Compound  Symmetry  Case  expt.  Functional  Remark  Result
wurtzite AlN with 8.33% Be and 8.33% Ge on the cation sublattice  -  stress-free, one quasi-random Al40Be4Ge4N48 cell  -  r2SCAN  not checked against measurements  lattice parameter a 3.091 Å; c 4.958 Å
C  Fd-3m  under a constant hydrostatic pressure of 4 GPa  C (diamond, Fd-3m) at ambient pressure: a = 3.56 Å  RPBE  -  lattice parameter a 3.577 Å
anatase cell of 16 TiO₂ units with 1 Ga and 1 Ta occupying Ti positions  -  lowest arrangement found, stress-free, space group Pmm2, the ideal anatase cell's axes a ≤ b  -  LDA  not checked against measurements  lattice parameter a 3.745 Å; unit-cell edge length b 3.747 Å; lattice constant c 9.541 Å; volume per formula unit 33.47 Å3
polar orthorhombic (Pca21) Hf0.5Zr0.5O2 with Ga on 6.25% of the cation sites and compensating vacancies on 1.56% of the O sites  -  (001) film at -1% biaxial strain, one quasi-random Hf15Zr15Ga2O63 cell  -  r2SCAN+rVV10  not checked against measurements  lattice parameter a 5.191 Å; cell parameter b 4.977 Å; c 5.091 Å
wz-GaN with a cation-site Sc concentration of 25%  -  (0001) film at 0% biaxial strain, one quasi-random Ga36Sc12N48 cell  -  r2SCAN  not checked against measurements  lattice parameter a 3.273 Å; c 5.206 Å
rutile-type TiO₂–SiO₂ superlattice with (110) interfaces  -  3 and 1 cation planes in turn, stress-free, space group Pmmm, the ideal rutile cell's axes a ≤ b  -  LDA  not checked against measurements; functionals give different space groups  lattice parameter a 4.477 Å; unit-cell edge length b 4.477 Å; lattice constant c 2.853 Å; volume per formula unit 28.60 Å3; maximum deviation of the cell angles from 90° 0.2 deg
GaPt₂  Pmma  axes b < c < a  a = 16.44, b = 3.922, c = 5.488 Å (diffraction, on the paper's own axes)  r2SCAN  -  lattice parameter a 16.550 Å; cell parameter along the b axis 3.922 Å; lattice constant c 5.518 Å
polar orthorhombic (Pca21) Hf0.5Zr0.5O2 with Al on 12.5% of the cation sites and compensating vacancies on 3.12% of the O sites  -  (111) film at 0% biaxial strain, one quasi-random Hf14Zr14Al4O62 cell  -  r2SCAN+rVV10  not checked against measurements; the polar phase is strongly distorted; a more distorted form of the stress-free polar phase is lower  lattice parameter a 5.227 Å; cell parameter b 4.989 Å; c 5.038 Å
wurtzite-type Al₀.₇₅Sc₀.₂₅N substituted with zinc on 6.25% of the cation sites and compensating nitrogen vacancies on 2.08% of the nitrogen sites  -  stress-free, one quasi-random Al33Sc12Zn3N47 cell  -  r2SCAN+rVV10  not checked against measurements  lattice parameter a 3.235 Å; c 5.033 Å
Ca+Hf co-substituted GaN in the zinc blende structure (cation site fractions: Ca 8.33%, Hf 8.33%)  -  stress-free, one quasi-random Ga40Ca4Hf4N48 cell  -  LDA  not checked against measurements  lattice parameter a 4.548 Å
polar orthorhombic (Pca21) ZrO2 with Mg on 9.38% of the cation sites and compensating vacancies on 4.69% of the O sites  -  stress-free, one quasi-random Zr29Mg3O61 cell  -  LDA  not checked against measurements; a more distorted form of the stress-free polar phase is lower  lattice parameter a 5.148 Å; cell parameter b 5.035 Å; c 5.034 Å
wz-GaN with a cation-site Lu concentration of 33.3%  -  (0001) film at 0% biaxial strain, one quasi-random Ga32Lu16N48 cell  -  r2SCAN+rVV10  not checked against measurements  lattice parameter a 3.358 Å; c 5.262 Å
wz-ZnO with a cation-site Ca concentration of 8.33%  -  (0001) film at -2% biaxial strain, one quasi-random Zn44Ca4O48 cell  -  LDA  not checked against measurements  lattice parameter a 3.166 Å; c 5.284 Å
rutile TiO2 with 1 Sn for Ti in 8 formula units  -  (110) film clamped to the lattice of SnO2, space group Cm, the ideal rutile cell's axes a ≤ b  -  LDA  not checked against measurements  lattice parameter a 4.567 Å; unit-cell edge length b 4.567 Å; lattice constant c 3.192 Å; volume per formula unit 33.21 Å3; maximum deviation of the cell angles from 90° 4.0 deg
(Ca, Zr) co-doped layered hexagonal GaN with 8.33% Ca and 8.33% Zr on the cation sites, layers held flat  -  stress-free, one quasi-random Ga40Ca4Zr4N48 cell  -  r2SCAN+rVV10  not checked against measurements  lattice parameter a 3.401 Å; c 4.682 Å
orthorhombic Pca2₁ HfO₂  -  (111) film at +2% biaxial strain  -  LDA  not checked against measurements  lattice parameter a 5.229 Å; cell parameter b 5.018 Å; c 5.029 Å
perovskite modification of SrSnO₃  -  stress-free, space group Pnma, pseudocubic axes a ≤ b ≤ c  -  r2SCAN+rVV10  -  lattice parameter a 4.034 Å; unit-cell edge length b 4.039 Å; lattice constant c 4.039 Å; volume per formula unit 65.81 Å3
rutile TiO2 with 1 La for Ti and 1 Ta for Ti in 16 formula units  -  lowest arrangement found, stress-free, space group P1, the ideal rutile cell's axes a ≤ b  -  PBEsol  not checked against measurements; the rutile cell is partly reconstructed; the rutile cell can't hold a distortion that may lower it  lattice parameter a 4.644 Å; unit-cell edge length b 4.658 Å; lattice constant c 3.014 Å; volume per formula unit 32.59 Å3; maximum deviation of the cell angles from 90° 1.5 deg
wz-Al₀.₇₅Sc₀.₂₅N with a cation-site La concentration of 16.7%  -  (0001) film at -3% biaxial strain, one quasi-random Al28Sc12La8N48 cell  -  PBEsol  not checked against measurements  lattice parameter a 3.266 Å; c 5.349 Å
polar orthorhombic (Pca21) ZrO2 with Ta on 12.5% of the cation sites and compensating vacancies on 3.12% of the cation sites  -  stress-free, one quasi-random Zr27Ta4O64 cell  -  PBEsol  not checked against measurements  lattice parameter a 5.242 Å; cell parameter b 5.024 Å; c 5.055 Å
Ca/Ti co-doped rocksalt GaN with 25% Ca and 25% Ti on the cation sites  -  stress-free, one quasi-random Ga24Ca12Ti12N48 cell  -  LDA  not checked against measurements  lattice parameter a 4.400 Å
BaPtSi  P213  -  a = 6.624 Å (single crystal, 293 K, single-crystal X-ray diffraction)  r2SCAN  -  lattice parameter a 6.677 Å
GaN in the B4 (wurtzite) structure  -  (0001) film at +3% biaxial strain  -  r2SCAN+rVV10  not checked against measurements  lattice parameter a 3.272 Å; c 5.100 Å
perovskite CaHfO3  -  (111) film at -2% biaxial strain, space group P21/c, pseudocubic axes a ≤ b ≤ c  -  r2SCAN+rVV10  not checked against measurements  lattice parameter a 3.921 Å; unit-cell edge length b 3.968 Å; lattice constant c 3.968 Å; volume per formula unit 61.67 Å3; mean bridging-anion bond angle between neighbouring octahedra 145.4 deg; maximum deviation of the cell angles from 90° 2.0 deg